First-principles data

1. Zn₂OSe (space group I4̄2d): r2SCAN formation energy -1.14 eV/atom
2. NiLiO₂ (space group C2/m): r²SCAN+U formation energy -1.50 eV/atom; vs experimental value: NiLiO2 (R-3m): formation enthalpy -593.2 kJ/mol (powder, 298 K, high-temperature oxide melt drop solution calorimetry)
3. CeB₄O₈H₂Cl (space group Cc): r²SCAN+U formation energy -2.58 eV/atom
4. Ba₃Ge₂N₂ (space group P2₁/m): r²SCAN+rVV10 formation energy -0.81 eV/atom